Computed values

Q: What does rev-vdW-DF2 give for BrHSi (No. 11)?
A: The formation energy is -0.3 eV/atom.

Task: estimate the HSE result for CaP$_2$SrZn (No. 36).
Answer: formation energy -1.0 eV/atom

Task: estimate the r²SCAN result for CoHfTa (No. 127).
Answer: formation energy -0.1 eV/atom

Task: estimate the r²SCAN result for Ca4DyO5 (R-3m).
Answer: formation energy -3.2 eV/atom

Q: What does HSEsol give for Y4Mg3In14Sn3N24 (P3)?
A: The formation energy is -0.4 eV/atom.

Task: estimate the r2SCAN+U result for Mg$_2$NiO$_3$ (No. 194).
Answer: formation energy -2.4 eV/atom

Q: What does r²SCAN give for ScTiTe2 (P-3m1)?
A: The formation energy is -1.1 eV/atom.

Task: estimate the r²SCAN result for Bi$_2$LaPd$_2$Sc (No. 160).
Answer: formation energy -1.0 eV/atom

Experimentally, Be2B (Fm-3m) has a formation enthalpy of -16.7 kcal/mol (298 K).
Task: estimate the GGA-PBEsol result for antifluorite diberyllium boride.
Answer: formation energy 0.1 eV/atom

Task: estimate the r2SCAN+rVV10 result for Mg2In4Se3S5 (P3m1).
Answer: formation energy -0.9 eV/atom

Q: What does r2SCAN+rVV10 give for Ac$_4$La$_2$O$_6$Te$_3$ (No. 69)?
A: The formation energy is -3.3 eV/atom.

As measured, SnSe (Pnma) has a formation enthalpy of -21.5 kcal/mol (298 K).
Q: What does HSE give for stannous selenide (SnSe) (No. 166)?
A: The formation energy is -0.4 eV/atom.

Task: estimate the r2SCAN+U result for Cu$_3$O$_2$Tl (No. 164).
Answer: formation energy -0.6 eV/atom

In the lab, GaAs (F-43m) shows a formation enthalpy of -71 kJ/mol, or -0.368 eV/atom (298 K).
Q: What does r2SCAN+rVV10 give for zinc-blende gallium monoarsenide?
A: The formation energy is -0.4 eV/atom.

Task: estimate the r²SCAN result for CuScO2 (Pna21).
Answer: formation energy -2.3 eV/atom

Q: What does r²SCAN give for IrNiO$_4$ (No. 65)?
A: The formation energy is -1.0 eV/atom.

Q: What does HSE give for Mg$_6$NiO$_8$ (No. 225)?
A: The formation energy is -2.4 eV/atom.

Q: What does r²SCAN give for filled skutterudite BaFe$_4$P$_{12}$?
A: The formation energy is -0.4 eV/atom.

Q: What does HSE give for BSe$_3$Tl$_3$ (No. 176)?
A: The formation energy is -0.3 eV/atom.

When LaCoO3 (R-3c) is measured, the formation enthalpy is -1232 kJ/mol (powder, 298.15 K, acid solution calorimetry).
Q: What does HSE give for rhombohedral perovskite lanthanum cobaltate?
A: The formation energy is -2.4 eV/atom.

Q: What does r²SCAN give for AlAs$_3$CdSi (No. 144)?
A: The formation energy is -0.3 eV/atom.

Q: What does r2SCAN+rVV10 give for BiAs (Pnma)?
A: The formation energy is 0.0 eV/atom.

Task: estimate the r²SCAN result for Ba$_4$Co$_2$N$_4$Sr (No. 14).
Answer: formation energy -0.6 eV/atom

In the lab, V3Si (Pm-3n) shows a formation enthalpy of -163 kJ/mol (give or take 0.018, at 298.15 K, by fluorine combustion calorimetry).
Task: estimate the r²SCAN result for A15 V3Si (Pm-3n).
Answer: formation energy -0.5 eV/atom